At the optB86b-vdW level, magnetite (Fe3O4) [Fd-3m] shows a net magnetic moment μ of 0.57 μB/atom. Measurements on it find a saturation moment per atom of 0.586 μB (approximate).
According to DFT-PBEsol, Mn₆GaBi [P6̄m2] (+1.6% [0001] uniaxial strain) has a net magnetic moment μ of 1.36 μB/atom.
According to PBE+U, Pb₂Ni₂OF₆ [Fd3̄m] has a net magnetic moment μ of 0.00 μB/atom.
At the DFT-PBE level, Fe3Si [Fm-3m] (at 10 GPa) shows a net magnetic moment μ of 1.19 μB/atom. As measured, Fe3Si (DO3, Fm-3m) at ambient pressure has a saturation moment per atom of 1.2 μB (extrapolated to 0 K).
At the DFT-PBE level, YVO₃ [P6₃/mmc] shows a net magnetic moment μ of 0.37 μB/atom.
According to DFT-PBE, L12 Fe₃Ge (cell parameters taken from Fe₃Si) has a net magnetic moment μ of 1.59 μB/atom. When unstrained Fe3Ge (cubic, Pm-3m) is measured, the saturation moment per atom is 1.65 μB.
At the RPBE+SOC level, PtFe [Pm3̄m] (remark: not the ground state) shows a net magnetic moment μ of 1.70 μB/atom. Experimentally, PtFe (P4/mmm) has a net moment of 1.7 μB/atom.
At the HSEsol level, Ge₂VSbSe₅ [P3m1] shows a net magnetic moment μ of 0.22 μB/atom.
At the DFT (LDA) level, Mn₆GaSn [P6̄m2] (+1.6% [0001] uniaxial strain) shows a net magnetic moment μ of 0.91 μB/atom.
According to DFT-r2SCAN, Cr₃SbO₇ [R3m] has a net magnetic moment μ of 0.82 μB/atom.
At the DFT (LDA) level, V₂O₂Se [I4₁md] shows a net magnetic moment μ of 0.45 μB/atom.
According to DFT-PBEsol, CoFe₂O₄ (cobalt ferrite) [Fd3̄m] (-2% equibiaxial strain in (001)) has a net magnetic moment μ of 0.71 μB/atom. Experimentally, unstrained CoFe2O4 (Fd-3m) has a saturation moment per atom of 0.543 μB.